First-principles data

Calculations on SnZrS3Se (space group P3m1) (uniaxially strained by +1.5% along [1-100], zero transverse strain) with HSE06@PBE yield a theoretical smallest direct gap of 2.109 eV.
Calculations on CeRbOSe (space group Pmm2) with PBE+D3(BJ) yield a density of states within about 0.2 eV of the Fermi level of 1.224 states/eV per atom, a mean Fermi velocity of 0.451 10⁵ m/s, a spin polarisation near the Fermi level of 97.87 % and a largest spin moment on one atom of 0.869 μB.
With HSE06, we obtain for ordered Hg0.2Zn0.8Se0.8Te0.2 (space group Imm2) (+1.2% (001) biaxial strain) a theoretical smallest direct gap of 1.322 eV.
Calculations on Sc2YN3 (space group Immm) with PET-OMAD-S (machine-learned potential) yield a bulk modulus of 188 GPa.
Calculations on ZnSe (space group P63mc) (on the lattice of ZnS) with rSCAN yield a theoretical smallest direct gap of 2.625 eV. When unstrained ZnSe (wurtzite, P63mc) is measured, the band gap is 2.8 eV.
Calculations on In5GaN6 (space group Pmm2) with MACE-MPA-0 (machine-learned potential) yield an elastic Debye temperature of 376.8 K.
With PBEsol, we obtain for SnTi3 (space group Pm-3m) a density of states within about 0.2 eV of the Fermi level of 1.361 states/eV per atom and a mean Fermi velocity of 1.944 10⁵ m/s.
Calculations on SnSi5C6 (space group P3m1) (+1.5% biaxial strain in the (0001) plane) with PBE+D3 yield a mean electron effective mass of 0.39 electron masses.
With HSE06, we obtain for a sheet of TiO2 an ionization potential of 9.4 eV.
Calculations on ordered Ge1.5Si1.5N4 (space group Pm) (+1% strain applied along the [001] axis) with PBE (remark: doubtful) yield a hole mass (harmonic mean over directions) of 1.377 m_e.
Calculations on ordered Ta0.5Nb0.5P (space group Imm2) (+0.8% (001) biaxial strain) with SevenNet-l3i5 (machine-learned potential) yield an energy relative to the unstrained cell of 2.353 meV/atom and a mean in-plane stress, positive in tension of 2.924 GPa.
Calculations on Pd2CuSn (space group P21/m) (on the lattice of Ag2CuSn) with PBE yield a density of states within about 0.2 eV of the Fermi level of 0.403 states/eV per atom.
Calculations on AlTiN2 (space group P3m1) with PBEsol yield a volume of 11 Å³ per atom.
Calculations on Ni2CoRuSi8 (space group P2/m) with PET-OMat-S (machine-learned potential) yield a shear modulus (Hill average) of 39.62 GPa, a Young's modulus (Hill average) of 109.8 GPa, a Poisson's ratio (Hill average) of 0.385, a longitudinal speed of sound in a polycrystal of 6.470 km/s, a transverse speed of sound in a polycrystal of 2.794 km/s and an elastic Debye temperature of 392.9 K.
With PBEsol, we obtain for AlIn5N6 (space group P3m1) a lattice constant a of 3.464 Å, a lattice constant c of 16.91 Å, a density of 6.473 g/cm³ and a mean distance to the nearest neighbour of 2.085 Å.
Calculations on LiICl2 (space group R-3m) with LDA (remark: doubtful) yield a lowest optical phonon at the zone centre (negative if imaginary) of -146.1 cm⁻¹.
With MACE-MPA-0 (machine-learned potential), we obtain for ZrSc2SrO6 (space group Pmc21) (remark: without LO-TO splitting) a highest zone-center phonon frequency of 649 cm⁻¹.
Calculations on Ti3HfCN3 (space group R3m) (+1% biaxial strain in the (0001) plane) with optB88-vdW yield a density of states within about 0.2 eV of the Fermi level of 0.364 states/eV per atom, an energy relative to the unstrained cell of 3.443 meV/atom and a mean in-plane stress, positive in tension of 5.373 GPa.
With GFN1-xTB (tight binding), we obtain for Al2GaAs3 (space group P3m1) (-1% (11-20) biaxial strain) an energy relative to the unstrained cell of 1.633 meV/atom and a mean in-plane stress, positive in tension of -1.175 GPa.
Calculations on C54 TiSi2 (space group Fddd) (4.5 GPa) with r2SCAN yield a volume of 14 Å³ per atom. In the lab, TiSi2 (Fddd) at ambient pressure shows a volume of 14.14 Å³/atom (diffraction).
With PET-OMat-S (machine-learned potential), we obtain for RuCoPt2Si4 (space group Pm) a shear modulus (Hill average) of 84.79 GPa, a Young's modulus (Hill average) of 220.9 GPa, a Poisson's ratio (Hill average) of 0.303, a longitudinal speed of sound in a polycrystal of 5.535 km/s, a transverse speed of sound in a polycrystal of 2.944 km/s and an elastic Debye temperature of 405.8 K.
With PET-OMAD-S+D3(BJ) (machine-learned potential), we obtain for BiSbSe2Te (space group R3m) a lowest optical phonon at the zone centre (negative if imaginary) of 53.46 cm⁻¹.
With GFN1-xTB (tight binding), we obtain for AlB3N3P (space group Cm) ((001) plane strained biaxially by +3%, remaining dimensions unchanged) (remark: doubtful) a hole mass (harmonic mean over directions) of 0.493 m_e.
With PBEsol, we obtain for TiCrAlC (space group P3m1) (at 6 GPa) a density of states within about 0.4 eV of the Fermi level of 0.598 states/eV per atom.